tetragonal VMnAl (I4mm) | HSE06 | lowest q = 0 optical phonon frequency ν_opt (minus sign if imaginary): 252.6 1/cm
trigonal Cd3STe2 (P3m1) | r2SCAN | volumetric mass density: 5.439 g/cm3 | ⟨d_NN⟩: 2.690 angstrom | cell parameter a: 4.476 angstrom | unit-cell edge length c: 10.99 angstrom | average of the 4 shortest interatomic distances from the Cd site: 2.748 angstrom
wurtzite ZnSe (P63mc), at a pressure of 2 GPa | PET-OMAD-S (machine-learned potential) | second-order elastic constant C44: 23.17 GPa | ν (Hill average): 0.328 | polycrystalline longitudinal sound velocity: 4.436 km s⁻¹ | polycrystalline shear wave velocity: 2.246 km s⁻¹ | elastic Debye temperature θ_D: 268.6 K; vs measured: ZnSe (F-43m) at ambient pressure: Poisson's ratio = 0.28 (polycrystal, CVD), longitudinal speed of sound = 4.37 km/s, transverse speed of sound = 2.46 km/s, Debye temperature = 276 K
tetragonal AgGaGeSe4 (I-4), keeping the AgGaSiSe4 lattice | r2SCAN | computed E_g (direct): 1.763 eV; vs measured: unstrained Ag0.5Ga0.5Ge0.5Se2 (alloy, I-42d): band gap = 1.85 eV (optical absorption)
La2Ge2S3OCl2 (Pm) | PBEsol | volumetric mass density: 3.573 g/cm3 | ⟨d_NN⟩: 2.488 angstrom | cell parameter a: 6.978 angstrom | cell parameter along the b axis: 3.936 angstrom | unit-cell edge length c: 10.63 angstrom | angle between the a and c axes of the conventional cell: 105.3 °
orthorhombic IrAl3 (Cmcm) | HSE06 | computed VBM–CBM gap: 0.00 eV
Li2GaBSe4 (I-4) | optB86b-vdW | computed VBM–CBM gap: 2.53 eV
trigonal Li2SrSe2 (P-3m1) | PET-MAD-S 1.6 (machine-learned potential) | cell volume per atom: 23.2 Å^3/atom
monoclinic Ba3SrMg2P4 (Cm) | PBEsol (remark: doubtful) | static dielectric constant: 16.9
orthorhombic Mg6La4LiAg (Fmm2) | BEEF-vdW | cell volume per atom: 27.7 Å^3/atom
Hf4CN (Cmmm) | SevenNet-0 (machine-learned potential) | cell volume per atom: 16.0 Å^3/atom
trigonal BeZn7S5Se3 (P3m1) | PBEsol | m_e*: 0.16 m0
Al5N3As2 (Cm) | PBEsol | lowest q = 0 optical phonon frequency ν_opt (minus sign if imaginary): 81.90 1/cm
orthorhombic ScMoN3 (Ama2), ε_biax = +4.5% in the (100) plane | r2SCAN | energy relative to the unstrained structure: 23.71 meV atom⁻¹ | average in-plane stress (tensile positive): 5.018 GPa
tetragonal CsLi2TeI (I4mm) | PET-OMAD-S (machine-learned potential) | lowest q = 0 optical phonon frequency ν_opt (minus sign if imaginary): 46.53 1/cm
tetragonal Ta5Rh2 (I4/mmm) | SevenNet-0 (machine-learned potential) | ΔE_f: -0.30 eV per atom
Si3CO8 (C2) | PBEsol | cell volume per atom: 11.8 Å^3/atom
tetragonal BaSr3Zn2 (P4mm), uniaxial strain ε = +2% along [001] | SevenNet-0 (machine-learned potential) | lowest q = 0 optical phonon frequency ν_opt (minus sign if imaginary): 30.20 1/cm
monoclinic TiZrMoSi6 (P2) | PBEsol | elastic Debye temperature θ_D: 679.0 K
orthorhombic ScVO4 (Cmcm) | PBEsol | cell volume per atom: 12.9 Å^3/atom; vs measured: ScVO4 (I41/amd): volume = 11.72 Å³/atom (diffraction)
monoclinic In2Te (C2/m), -4.5% (001) biaxial strain, out-of-plane dimension fixed | LDA (remark: doubtful) | energy relative to the unstrained structure: 46.66 meV atom⁻¹ | average in-plane stress (tensile positive): -5.800 GPa
hexagonal Zr4C2AsSe (P-6m2) | HSE12s+SOC | computed VBM–CBM gap: 0.00 eV
SrLuAgS3 (Cmcm) | r2SCAN+D4 | m_e*: 0.64 m0
rhombohedral Ba3Be3AsP2H3 (R3) | PBEsol | cell volume per atom: 17.0 Å^3/atom
tetragonal NiPdZn2As2 (P-4m2), uniaxial strain ε = -1.5% along [100] | PBEsol | cell volume per atom: 15.8 Å^3/atom
orthorhombic V3CrB2 (Fmm2) | PET-OMat-S (machine-learned potential) | maximum phonon frequency at Γ (simulation cell): 621.3 1/cm
VSTe (P3m1) | HSE06+D3(BJ) (remark: doubtful) | lowest q = 0 optical phonon frequency ν_opt (minus sign if imaginary): 28.24 1/cm
rhombohedral SrNiZn2 (R3m) | LAK | average DOS within approximately ±0.2 eV of the Fermi level: 0.516 states/eV per atom | Fermi-surface average of v_F: 5.766 10⁵ m/s
tetragonal TiNi4 (I4/m) | EAM (force field) | cell volume per atom: 11.9 Å^3/atom
rhombohedral HfNbSiN (R3m) | r2SCAN | cell volume per atom: 14.5 Å^3/atom
tetragonal Ca2H2BrI (P4mm), keeping the Sr2H2BrI lattice | r2SCAN+D3(BJ) (remark: without LO-TO splitting) | ω_max(Γ): 925 1/cm
trigonal CdZn3S2Se2 (P3m1) | AM05+U | hole effective mass (harmonic mean over directions): 0.344 m0